At the HSE06 level, a (001) film of VCuAl (about 8 Å thick, with Au for the outermost Cu) shows a density of states within about 0.2 eV of the Fermi level of 0.477 states/eV per atom.
At the PBEsol level, CuAl7 [Fm-3m, No. 225] (remark: doubtful: the k-mesh, or the interpolation on it, may be too coarse) shows a density of states within about 0.4 eV of the Fermi level of 0.351 states/eV per atom.
At the PBEsol level, a slab cut parallel to the (100) plane of YbRu2Si2 (~8 Å thick, outermost Ru replaced by Au) shows a mean distance to the nearest neighbour of 2.476 Å, a height between the outermost atoms of 6.415 Å and a distance from a replaced site to the nearest atom of the rest of the film of 2.365 Å.
According to HSE06, AuGaSe2(101) surface [I-42m, No. 121] (10.3-Å-thick slab) has an electron affinity of 3.92 eV.
According to PBEsol+DMFT, Sc4Ir2Rh(0001) surface [R-3m, No. 166] (14.6-Å-thick slab) has a largest lasting moment of a d shell in the paramagnet of 0.000 μB, a largest instantaneous moment of a d shell of 1.177 μB and a mass enhancement of the quasiparticles of 1.004.
According to r2SCAN, Zr5Te4 [I4/m, No. 87] has a lattice constant a of 10.86 Å and a lattice constant c of 3.882 Å. When Zr5Te4 (I4/m) is measured, a = 10.766, c = 3.842 Å (293 K, diffraction).
According to r2SCAN, Sc_Y in YZrZn2 [Fm-3m, No. 225] (1 out of 8) has a substitution energy of -0.18 eV.
At the vdW-DF2 level, SrCa3Pd4Cu2Ge6 [Cm, No. 8] shows a computed band gap of 0.00 eV.
At the PBEsol level, the (100) surface of SrPd4Bi2 [P42/mnm] (12.3 Å film) shows a work function of 3.36 eV.
At the HSE06 level, V_Au⁰ (site 2 of 3) in Au6Si [P4/mmm, No. 123] (supercell size: 28 atoms) shows a density of states within about 0.4 eV of the Fermi level of 0.280 states/eV per atom.
At the HSE06 level, Bi_Te (site 1 of 2) in Pb5S2Te3 [C2/m, No. 12] (1 out of 9) shows a computed widest gap near the Fermi level of 0.709 eV and a computed gap between filled and empty levels of 0.000 eV.
At the r2SCAN level, La5NiTe2(100) surface [Pbam, No. 55] (4.0-Å-thick slab) shows a mean distance to the nearest neighbour of 2.946 Å, a distance between the film's outermost nuclei of 2.887 Å and a shortest distance between two atoms of 2.704 Å.
At the PET-MAD-S 1.6 (machine-learned potential) level, the (111) surface of K2Po [Fm-3m] (19.1 Å film) shows a surface energy of 0.18 J/m².
At the MACE-MPA-0 (machine-learned potential) level, Rh5Ge3 [Pbam] shows a volume of 14.4 Å³ per atom.
At the HSE12s level, Hf_Zr in ZrNb3C3 [R3m, No. 160] (1 out of 4) shows a density of states within about 0.4 eV of the Fermi level of 0.459 states/eV per atom.
According to HSE06, Ge substituting for Cd in CdSiP2 [I-42d] (1 in 10) has a substitution energy of 2.07 eV.
According to r2SCAN+SOC, Nb2VW9 [Immm, No. 71] has a formation energy of -0.05 eV per atom.
At the MACE-MPA-0 (machine-learned potential) level, Ca4In2Ga2P3N [I4mm, No. 107] shows a formation energy of -0.65 eV per atom.
According to PBEsol, a (001) film of Zr3Se4 (about 12 Å thick, with S for the outermost Se) has a mean distance to the nearest neighbour of 2.545 Å, a height between the outermost atoms of 10.66 Å and a distance from a replaced site to the nearest atom of the rest of the film of 2.386 Å.
At the PBEsol level, Ga_Au in AuCu2Zn [I4/mmm, No. 139] (1 out of 8) shows a density of states within about 0.4 eV of the Fermi level of 0.296 states/eV per atom.
At the SevenNet-l3i5 (machine-learned potential) level, Pt_In in indium arsenide (InAs) (1 out of 16) shows a substitution energy of 0.68 eV.
According to r2SCAN+rVV10, Mg5CrSi6O18 [Imm2, No. 44] (close dopant pair) has a computed widest gap near the Fermi level of 1.187 eV and a computed gap between filled and empty levels of 1.187 eV.
According to r2SCAN, Mg_Sn (next to 3 Ge and 1 Si) in Si2GeSn [P3m1, No. 156] (1 out of 12) has a lattice constant a of 4.061 Å, a lattice constant c of 20.25 Å, a mean distance from the doped site to its 4 nearest neighbours of 2.577 Å and a change in volume per atom of -0.463 %.
According to HSE06, aluminum niobate (AlNbO4) [P2, No. 3] has a computed widest gap near the Fermi level of 4.759 eV and a computed gap between filled and empty levels of 4.759 eV.
According to r2SCAN, FeOsIn6 [Pmn2_1, No. 31] has an electron effective mass of 0.78 electron masses.
At the PBEsol level, TaNb2C2(11-20) surface [R-3m, No. 166] (7.8-Å-thick slab) shows a surface energy of 3.48 J/m².
According to HSE06, GaSn7Si6Ge10 [P1, No. 1] (middle impurity pair) (remark: doubtful: it includes the strain energy of another functional's geometry) has an interaction energy of the pair (negative for attraction) of 0.140 eV.
According to PET-OMat-S (machine-learned potential), Hf3TaMn4 [P4/mmm, No. 123] has a bulk modulus of 155 GPa.
At the r2SCAN level, MnNi2 [I41/amd] (remark: doubtful: it includes the strain energy of another functional's geometry) shows a formation energy of -0.19 eV per atom.
At the HSE12 level, Ruddlesden-Popper strontium orthostannate [I4/mmm, No. 139] shows a computed band gap of 5.02 eV. Measurements on Sr2SnO4 (Cmce) find an optical gap of 4.6 eV (roughly, at an unstated temperature, by optical absorption).
According to vdW-DF2, SmCoSb2 [P4/nmm, No. 129] has a density of states within about 0.2 eV of the Fermi level of 1.705 states/eV per atom, a spin polarisation near the Fermi level of 72.58 % and a largest spin moment on one atom of 5.370 μB.
According to HSE06, Mg_In (6-fold site) in In7Sn3 [P6_3mc, No. 186] (1 out of 28) has a substitution energy of -0.34 eV.